Calculated properties

| Compound | Symmetry | Case | Method | Remark | Result | experiment |
|---|---|---|---|---|---|---|
| Ti$_4$Hf$_3$N$_7$ | R$\bar{3}$m | biaxial ε$_∥$ = -0.8%, (0001) plane | PET-MAD-S 1.6 (machine-learned potential) | - | volume 10.4 Å³/atom | - |
| Ni$_5$Fe$_2$Pt$_3$ | P4/mmm | - | DFT-PBE | doubtful | lattice constant c 13.77 Å | - |
| Ni$_2$Pt$_3$Fe | Pmmm | - | WC | doubtful: the average over energy may be far from the value at the Fermi level itself, and can even change the other way | density of states within about 0.4 eV of the Fermi level 1.222 states/eV per atom; spin polarisation near the Fermi level -42.91 % | - |
| SnGe2SiO8 | C2 | - | MACE-MPA-0 (machine-learned potential) | - | bulk modulus 16 GPa | - |
| chalcopyrite InCuSe$_2$ | I$\bar{4}$2d | [001] axis strained uniaxially by -3% | MACE-MPA-0+D3(BJ) (machine-learned potential) | without LO-TO splitting | top optical phonon 214 cm-1 | unstrained InCuSe2 (I-42d): highest zone-centre phonon 212 cm⁻¹ (unpolarised far-infrared reflectivity) |
| alpha-TeO$_2$ | P4$_1$2$_1$2 | [110] axis strained uniaxially by -3.6% | PET-OMAD-S (machine-learned potential) | - | energy relative to the unstrained cell 8.156 meV/atom; uniaxial stress, positive in tension -5.331 GPa | - |
| quartz (SiO$_2$) | P3$_2$21 | - | MACE-MPA-0 (machine-learned potential) | - | energy relative to the Cc structure 8.58 meV/atom | - |
| alpha-Al$_2$O$_3$ | - | (0001) plane strained biaxially by -3.6%, remaining dimensions unchanged | DFT (LDA) | - | theoretical smallest direct gap 7.262 eV | unstrained Al2O3 (α, R-3c): band gap 8.8 eV (300 K) |